MgZn$_2$O$_3$ (magnesium zinc oxide) (space group I$\bar{4}$m2, #119) (ε$_{biax}$ = +1% in the (100) plane) was studied in HSE06@PBE, where its calculated electronic band gap equals 3.17 eV. Measurements on MgZn2O3 (alloy, P63mc) find a band gap of 3.99 eV (film, optical transmission). wurtzite CdSe (space group P6$_3$mc, #186) (ε$_{biax}$ = -1% in the (0001) plane) was studied in DFT (PBEsol) (remark: without LO-TO splitting), where its highest phonon wavenumber at q = 0 (without LO–TO splitting) equals 186 1/cm. cuprite (Cu$_2$O) (ε$_{biax}$ = -1.5% in the (001) plane) was studied in LDA (VWN), where its electron band mass equals 0.94 m_0. Experiment gives unstrained Cu2O (cuprite, Pn-3m) an electron mass of 0.99 m_e. GaP (gallium phosphide) (ε$_{biax}$ = +1.6% in the (001) plane) was studied in DFT (r2SCAN), where its hole effective mass (harmonic mean over directions) equals 0.216 m_0, its elastic strain energy equals 4.763 meV/atom and its mean in-plane stress σ$_∥$ (positive = tensile) equals 2.319 GPa. Measurements on unstrained GaP (zincblende, F-43m) find a hole mass of 0.5 m_e (300 K). zinc-blende ZnS (ε$_{biax}$ = +2% in the (001) plane) was studied in DFT (PBEsol), where its elastic strain energy equals 4.061 meV/atom and its mean in-plane stress σ$_∥$ (positive = tensile) equals 1.753 GPa. Within PET-MAD-S 1.6 (machine-learned potential), TaNbN$_2$ (tantalum niobium nitride) (space group P$\bar{3}$m1, #164) is found to have a volume of 10.6 Å³/atom. Within DFT (PBEsol), intermetallic AlPt (space group Pm$\bar{3}$m, #221) (at the lattice parameters of ScPt) is found to have an electronic density of states near the Fermi level (within about 0.2 eV) of 0.380 states/eV per atom, a Drude ħω_p (rms average over x, y and z) of 7.338 eV and a ρ$_{0λ}$ averaged over transport directions of 9.029 10⁻¹⁶ Ω m². LiHgP (lithium mercury phosphide) (space group F$\bar{4}$3m, #216) was studied in DFT (PBEsol), where its density ρ equals 7.110 g cm⁻³, its average nearest-neighbor distance equals 2.625 Å, its lattice parameter a equals 6.063 Å and its average Hg-site bond length (4 nearest neighbors) equals 2.625 Å. intermetallic YGa$_2$ (space group P6/mmm, #191) (ε$_{biax}$ = +2.4% in the (0001) plane) was studied in DFT (PBEsol), where its lattice strain Δd/d$_0$ of the (0001) planes equals -5.775 %. Within DFT (PBEsol), Cu (ε$_{biax}$ = +0.8% in the (001) plane) is found to have an electronic density of states near the Fermi level (within about 0.2 eV) of 0.299 states/eV per atom, a mean Fermi velocity ⟨v$_F$⟩ of 10.86 10⁵ m/s, a Drude ħω_p (rms average over x, y and z) of 9.072 eV, an ω$_p$ (basal plane) of 9.080 eV, an unscreened plasma frequency along c of 9.057 eV and a ρ$_{0λ}$ averaged over transport directions of 6.539 10⁻¹⁶ Ω m². When unstrained Cu (Fm-3m) is measured, the plasma energy is 8.76 eV (Drude fit to optical data) and the plasma energy is 9.3 eV (optical constants). hcp Zr (uniaxial strain ∥ [11$\bar{2}$0]: +2.4%) was studied in DFT (PBEsol), where its electron MFP at 300 K equals 2.637 nm. Within DFT (PBEsol), HfVWC$_2$ (hafnium vanadium tungsten carbide) (space group R3m, #160) is found to have a volume of 11.8 Å³/atom. SrCdSi (space group P-6m2) was studied in DFT (PBE), where its basal-plane ρλ equals 28.20 10⁻¹⁶ Ω m² and its ρλ figure of merit for c-axis transport equals 33.51 10⁻¹⁶ Ω m². Within HSEsol, InAl$_2$P$_2$As (space group P3m1, #156) is found to have a calculated electronic band gap of 1.31 eV. GaAl3N4 (space group P-4m2) was studied in DFT (PBEsol), where its wavenumber of the lowest-lying optical phonon at the Brillouin zone centre (negative if imaginary) equals 182.8 1/cm. intermetallic MoCu (space group P4/mmm, #123) was studied in DFT (r2SCAN), where its electronic density of states near the Fermi level (within about 0.2 eV) equals 0.656 states/eV per atom, its mean Fermi velocity ⟨v$_F$⟩ equals 5.774 10⁵ m/s, its Drude ħω_p (rms average over x, y and z) equals 7.639 eV, its ω$_p$ (basal plane) equals 8.758 eV, its unscreened plasma frequency along c equals 4.652 eV and its ρ$_{0λ}$ averaged over transport directions equals 6.178 10⁻¹⁶ Ω m².